DFT results

La3InO (lanthanum indium oxide) (R-3m), silicon incorporated on the indium sublattice, 1/7 substitution by DFT-r2SCAN => lattice constant a 7.163 Å, lattice constant c 8.774 Å, mean distance from the doped site to its 12 nearest neighbours 3.519 Å, change in volume per atom -1.161 %
intermetallic Gd4RhIn (F-43m) by DFT-PBEsol => lattice constant a 13.56 Å [measured: a = 13.707 Å (X-ray diffraction)]
intermetallic Sc2Pd2Sn (P4/mbm) by DFT-r2SCAN => lattice constant a 7.471 Å, lattice constant c 3.401 Å
Tl2ReBr6 (C2/m), Te substituting for Br (site 1 of 2), 1 in 24 by r2SCAN+rVV10 (remark: not the ground state) => lattice constant a 12.49 Å, lattice constant b 7.210 Å, lattice constant c 6.079 Å, mean distance from the doped site to its nearest neighbour 2.540 Å, change in volume per atom 0.108 %
TiV4W (F-43m), Hf substituting for V, 1 in 16 by DFT-r2SCAN => lattice constant a 7.062 Å, mean distance from the doped site to its 6 nearest neighbours 2.616 Å, change in volume per atom 2.367 %
tau-Co20Al3B6, bromine incorporated on the boron sublattice, 1/6 substitution by DFT-r2SCAN => lattice constant a 10.58 Å, mean distance from the doped site to its 8 nearest neighbours 2.248 Å, change in volume per atom 5.335 %
Sc2Al3Ge2 (scandium aluminum germanide), (100)-oriented film, thickness t ≈ 10 Å (ordered-cell indices) by DFT-PBEsol => lattice constant a 3.924 Å, lattice constant b 6.444 Å, mean distance to the nearest neighbour 2.672 Å, height between the outermost atoms 8.290 Å
intermetallic Ca2Au3InGa4 (P-4m2), zinc incorporated on the indium sublattice, 1/4 substitution by DFT-r2SCAN => lattice constant a 4.298 Å, lattice constant c 11.11 Å, mean distance from the doped site to its 8 nearest neighbours 2.780 Å, change in volume per atom -1.113 %
chalcopyrite copper indium sulfide (I-42d), sodium incorporated on the indium sublattice, 1/10 substitution by DFT-r2SCAN => lattice constant a 5.524 Å, lattice constant c 11.16 Å, mean distance from the doped site to its 4 nearest neighbours 2.632 Å, change in volume per atom 0.362 %
EuRhAl4Si2 (europium rhodium aluminum silicide) (P4/mmm), iridium incorporated on the rhodium sublattice, 1/4 substitution by DFT-PBEsol => lattice constant a 4.149 Å, lattice constant c 8.198 Å, mean distance from the doped site to its 8 nearest neighbours 2.500 Å, change in volume per atom 0.281 %
Al7P4As3 (Cm), antimony incorporated on the arsenic sublattice (site 1 of 3), 1/6 substitution by DFT-r2SCAN => lattice constant a 17.24 Å, lattice constant b 3.960 Å, lattice constant c 9.689 Å, mean distance from the doped site to its 4 nearest neighbours 2.592 Å, change in volume per atom 1.841 %
ordered PbSe0.25Te0.75 (Pmmm) by DFT-r2SCAN => lattice constant a 4.556 Å, lattice constant b 6.463 Å, lattice constant c 9.123 Å
Mn8N (manganese nitride) (Fm-3m), carbon incorporated on the nitrogen sublattice, 1/4 substitution by DFT-r2SCAN (remark: doubtful: the cells may be in different spin or electronic states, so their differences needn't come from the stated change) => lattice constant a 7.781 Å, mean distance from the doped site to its 6 nearest neighbours 1.985 Å, change in volume per atom 1.210 %
In5GaSb6 (indium gallium antimonide) (Cm), tellurium incorporated on the antimony sublattice (site 4 of 6), 1/18 substitution by DFT-r2SCAN => lattice constant a 15.21 Å, lattice constant b 4.623 Å, lattice constant c 13.02 Å, mean distance from the doped site to its 4 nearest neighbours 2.943 Å, change in volume per atom 0.898 %
Ga2AlP3 (Pm) by DFT-r2SCAN => lattice constant a 6.688 Å, lattice constant b 3.863 Å, lattice constant c 9.459 Å
Ti2As (titanium arsenide) (I4/mmm) by DFT-r2SCAN => lattice constant a 3.673 Å, lattice constant c 14.18 Å, density 5.926 g/cm³, mean distance to the nearest neighbour 2.605 Å, shortest distance between two atoms 2.597 Å
tetracalcium trialuminate (I-43m), gallium incorporated on the aluminum sublattice, 1/12 substitution by DFT-HSE06 => lattice constant a 8.813 Å, mean distance from the doped site to its 4 nearest neighbours 1.835 Å, change in volume per atom 0.514 %
Ag2ZnAsS4 (I-4), selenium incorporated on the arsenic sublattice, 1/4 substitution by DFT-r2SCAN => lattice constant a 5.794 Å, lattice constant c 10.66 Å, mean distance from the doped site to its 4 nearest neighbours 2.441 Å, change in volume per atom 0.649 %
CmSe2 (P4/nmm), Br substituting for Se (8-fold site), 1 in 16 by DFT-PBEsol => lattice constant a 4.088 Å, lattice constant c 8.251 Å, mean distance from the doped site to its 8 nearest neighbours 3.065 Å, change in volume per atom 1.226 %
TiPdGe (titanium palladium germanide) (P-62m) by DFT-r2SCAN => lattice constant a 6.593 Å, lattice constant c 3.716 Å [measured: a = 6.603, c = 3.7 Å (293 K, diffraction)]
orthorhombic lanthanum indate (Pnma), sodium incorporated on the indium sublattice, 1/8 substitution by DFT-r2SCAN => lattice constant a 5.969 Å, lattice constant b 8.257 Å, lattice constant c 5.728 Å, mean distance from the doped site to its 6 nearest neighbours 2.274 Å, change in volume per atom 0.288 %
intermetallic Hf2Pt (Fd-3m) by DFT-r2SCAN => lattice constant a 12.45 Å [measured: a = 12.461 Å (Ti2Ni type)]
Sr2MgIr4Sb3 (strontium magnesium iridium antimonide) (P-4m2), lead incorporated on the antimony sublattice (5-fold site), 1/12 substitution by DFT-r2SCAN => lattice constant a 4.383 Å, lattice constant c 11.22 Å, mean distance from the doped site to its 5 nearest neighbours 2.736 Å, change in volume per atom 0.608 %
fergusonite lanthanum niobate, selenium incorporated on the oxygen sublattice (site 2 of 2), 1/16 substitution by DFT-PBEsol => lattice constant a 7.461 Å, lattice constant b 11.75 Å, lattice constant c 5.341 Å, mean distance from the doped site to its nearest neighbour 2.525 Å, change in volume per atom 5.530 %